DFT results

AuBa$_2$As [Fm$\bar{3}$m] by r2SCAN meta-GGA → volume 31.7 Å³/atom
Ca2C [Fm-3m] by PBEsol+SOC (remark: without LO-TO splitting) → highest zone-center phonon 258 cm-1
Sr$_2$Ca$_2$SbBiO [I4mm], under uniaxial strain of +2% in the [001] direction, other dimensions fixed by GGA-PBEsol (remark: doubtful) → mean electronic relative permittivity 9.530, long-wavelength refractive index (mean over directions) 3.087
Na2TeSOF4 [Cm] by r2SCAN meta-GGA → density 3.255 g/cm³, mean distance to the nearest neighbour 2.034 Å, lattice constant a 11.27 Å, lattice constant b 5.623 Å, lattice constant c 5.257 Å, β of the conventional cell 114.3 °
PtHfSe$_3$Te [P3m1] by HSE06+D3(BJ) (remark: without LO-TO splitting) → highest zone-center phonon 230 cm-1
CuPdRb$_2$F$_6$ [Fm$\bar{3}$m], same cell size and shape as Rb$_2$PdAgF$_6$ by GGA-PBEsol (remark: doubtful: the cells may be in different spin or electronic states, so their differences needn't come from the stated change) → density of states within about 0.2 eV of the Fermi level 0.258 states/eV per atom
PdRh$_2$MgB [P4/mmm] by SevenNet-l3i5 (machine-learned potential) → shear modulus (Hill average) 47.53 GPa, Young's modulus (Hill average) 130.3 GPa, elastic constant C11 292.1 GPa, elastic constant C12 121.1 GPa, elastic constant C13 106.9 GPa, elastic constant C33 259.1 GPa
Te$_4$O$_4$SeS$_3$ [Cm] by HSE06+D3(BJ) (remark: doubtful) → electron effective mass 0.26 m_e
ZnCN$_2$ [R$\bar{3}$m] by OFR2 → volume 10.5 Å³/atom [experiment: ZnCN2 (I-42d): volume = 13.16 Å³/atom (293 K, diffraction)]
InPO$_4$ [I$\bar{4}$], same cell size and shape as GaPO$_4$ by r2SCAN meta-GGA → calculated band gap 4.01 eV [experiment: unstrained InPO4 (orthorhombic, Cmcm): band gap = 4.5 eV]
RbCsSbF$_5$ [Amm2] by r2SCAN meta-GGA → electron effective mass 1.17 m_e
Au$_5$Ti [Cmmm], P = 5 GPa by r2SCAN meta-GGA → magnetic moment 0.17 μB/atom
β-AuSe by optB88-vdW (remark: without LO-TO splitting) → highest zone-center phonon 208 cm-1
PoCl [C2/m], under biaxial strain of +2.25% in the (001) plane, other dimensions fixed by HISS → calculated band gap 1.24 eV
LaLuAg2Cu2Zn6 [Imm2], -1.6% biaxial strain in the (010) plane by r2SCAN meta-GGA → density of states within about 0.4 eV of the Fermi level 0.423 states/eV per atom, energy relative to the unstrained cell 4.872 meV/atom, mean in-plane stress, positive in tension -2.930 GPa
CaSrN$_2$H [P$\bar{1}$] by PET-OMat-S (machine-learned potential) → volume 16.5 Å³/atom
Zn$_2$HgMg$_2$Se$_5$ [R3m] by PET-OMat-S (machine-learned potential) → lowest optical phonon at the zone centre (negative if imaginary) 22.53 cm⁻¹
Y2Pd4SnSi3 [Amm2], on the lattice of Y2Mn4SnSi3 by r2SCAN meta-GGA (remark: without LO-TO splitting) → highest zone-center phonon 417 cm-1
CdCu$_2$GeSeTe$_3$ [Cm], under biaxial strain of +1.5% in the (001) plane by HSE03+SOC → calculated smallest direct gap 0.331 eV
Ga$_4$Cr [Im$\bar{3}$m] by HSE06 hybrid DFT → formation energy 0.03 eV/atom
Ru$_5$Nb [Cmmm] by r2SCAN meta-GGA → volume 14.3 Å³/atom
Sc$_2$C$_3$N$_6$ [C2/m] by r2SCAN meta-GGA → formation energy -0.84 eV/atom
HfZr2S2Se4 [P3m1], -0.75% biaxial strain in the (0001) plane by PBE0 → calculated band gap 1.50 eV
Rh$_3$Ca$_2$P [R$\bar{3}$m] by r2SCAN meta-GGA → formation energy -0.79 eV/atom
Ga$_2$Tl$_2$S$_3$Se [Cm] by r2SCAN+rVV10 (remark: without LO-TO splitting) → highest zone-center phonon 366 cm-1
LaTe$_2$ [P2$_1$/c] by r2SCANh → calculated smallest direct gap 1.030 eV
ZrNbGe2Sb2 [P4mm] by GGA-PBEsol → density of states within about 0.2 eV of the Fermi level 0.293 states/eV per atom, shear modulus (Hill average) 88.32 GPa, Young's modulus (Hill average) 213.4 GPa, elastic constant C11 205.8 GPa, elastic constant C12 79.47 GPa, elastic constant C13 70.57 GPa
Al4GaN5 [Immm], -2.4% biaxial strain in the (001) plane by revPBE0+SOC → calculated smallest direct gap 5.486 eV
ScYCTe [P6$_3$mc] by DFT-LDA → volume 19.0 Å³/atom
Al$_4$Ag [I4/m] by r2SCAN meta-GGA → volume 16.3 Å³/atom
OsCsF$_6$ [R$\bar{3}$] by SevenNet-0 (machine-learned potential) → elastic constant C11 23.20 GPa, elastic constant C12 7.97 GPa, elastic constant C13 4.47 GPa, elastic constant C33 21.07 GPa, elastic constant C44 -0.40 GPa
Sn$_3$CdPb$_2$Te$_6$ [C2/m] by PET-MAD-S 1.6 (machine-learned potential) → shear modulus (Hill average) 19.73 GPa, Young's modulus (Hill average) 50.61 GPa, Poisson's ratio (Hill average) 0.282, longitudinal speed of sound in a polycrystal 3.055 km/s, transverse speed of sound in a polycrystal 1.683 km/s, elastic Debye temperature 174.5 K